First-principles data

Task: estimate the MACE-MPA-0 (machine-learned potential) result for monoclinic IrFe$_{5}$ (C2/m, no. 12).
Answer: mean atomic volume 12.5 A^3/atom

Task: estimate the HSE06+D3 result for rhombohedral H$_{3}$OCl (R3m, no. 160) (remark: doubtful: two programs disagree under rVV10).
Answer: mean atomic volume 11.6 A^3/atom

Q: What does LDA give for LaPt3Al2 (P6/mmm)?
A: The mean atomic volume is 17.5 A^3/atom.

Q: What does r2SCAN+rVV10 give for cubic Pd$_{2}$Si (Fm$\bar{3}$m, no. 225)?
A: The mean atomic volume is 15.2 A^3/atom.
As measured, Pd2Si (P-62m) has a volume of 13.94 Å³/atom (diffraction).

Task: estimate the r2SCAN+D3(BJ) result for MgCd2HgSe4 (P3m1).
Answer: mean atomic volume 27.9 A^3/atom

Task: estimate the HSE06 result for trigonal Bi$_{2}$CeLi$_{3}$ (P$\bar{3}$m1, no. 164) ((10$\bar{1}$0) plane strained biaxially by +0.75%).
Answer: mean atomic volume 24.1 A^3/atom
Experimentally, unstrained Bi2CeLi3 (P-3m1) has a volume of 23.63 Å³/atom (200 K, diffraction).

Q: What does r2SCAN+SOC give for tetragonal InCu$_{2}$Mg$_{3}$ (P4/mmm, no. 123)?
A: The mean atomic volume is 17.7 A^3/atom.

Q: What does PET-MAD-S 1.6 (machine-learned potential) give for WMo2Al (Ama2)?
A: The mean atomic volume is 15.3 A^3/atom.

Task: estimate the N12 result for cubic AlNiGe (F$\bar{4}$3m, no. 216) (under 16 GPa pressure).
Answer: mean atomic volume 13.0 A^3/atom

Task: estimate the r2SCAN result for monoclinic SnCu$_{4}$SiS$_{6}$ (Cm, no. 8).
Answer: mean atomic volume 18.7 A^3/atom

Q: What does PBEsol give for orthorhombic AlGaAs$_{2}$ (Pmm2, no. 25)?
A: The mean atomic volume is 22.8 A^3/atom.

Task: estimate the r2SCAN+SOC result for Lu3TeS2 (P-3m1).
Answer: mean atomic volume 21.7 A^3/atom

Q: What does SCAN+rVV10 give for ZrO2 (P42/nmc) (at 10 GPa)?
A: The mean atomic volume is 10.7 A^3/atom.
As measured, ZrO2 (P42/nmc) at ambient pressure has a volume of 11.13 Å³/atom (diffraction).

Task: estimate the PBEsol result for Pb2Sn2SeSTe2 (Pm).
Answer: mean atomic volume 29.0 A^3/atom

Q: What does PBEsol give for tetragonal CuLuOS (P4/nmm, no. 129) (under 5 GPa pressure)?
A: The mean atomic volume is 13.5 A^3/atom.

Task: estimate the PET-OMAD-S (machine-learned potential) result for orthorhombic AlInBSb$_{3}$ (Pmn2$_{1}$, no. 31).
Answer: mean atomic volume 26.3 A^3/atom

Q: What does PBEsol give for monoclinic AlGaInSb$_{3}$ (Cc, no. 9)?
A: The mean atomic volume is 30.6 A^3/atom.

Q: What does Stillinger-Weber (force field) give for zinc-blende ZnS (F-43m) (-0.8% biaxial strain in the (110) plane)?
A: The mean atomic volume is 19.6 A^3/atom.
Experimentally, unstrained ZnS (F-43m) has a volume of 20.51 Å³/atom (diffraction).

Q: What does HSE06 give for rhombohedral Y$_{2}$CaGeO$_{6}$ (R$\bar{3}$, no. 148)?
A: The mean atomic volume is 12.6 A^3/atom.

Task: estimate the PBEsol result for monoclinic AuAgSr$_{2}$O$_{4}$ (C2/m, no. 12) ((100) plane strained biaxially by +0.5%).
Answer: mean atomic volume 15.4 A^3/atom

Q: What does r2SCAN give for trigonal SnGe$_{3}$C$_{2}$ (P3m1, no. 156) (under 7.5 GPa pressure)?
A: The mean atomic volume is 15.9 A^3/atom.

Q: What does PBEsol give for tetragonal Zn$_{2}$IrAg (I$\bar{4}$m2, no. 119)?
A: The mean atomic volume is 14.3 A^3/atom.

Q: What does PET-OMat-S (machine-learned potential) give for tetragonal BiCa$_{4}$Te$_{2}$Br (I4/mmm, no. 139)?
A: The mean atomic volume is 32.8 A^3/atom.

Task: estimate the r2SCAN result for hexagonal Zn$_{3}$Ag$_{2}$Mg (P6/mmm, no. 191).
Answer: mean atomic volume 17.1 A^3/atom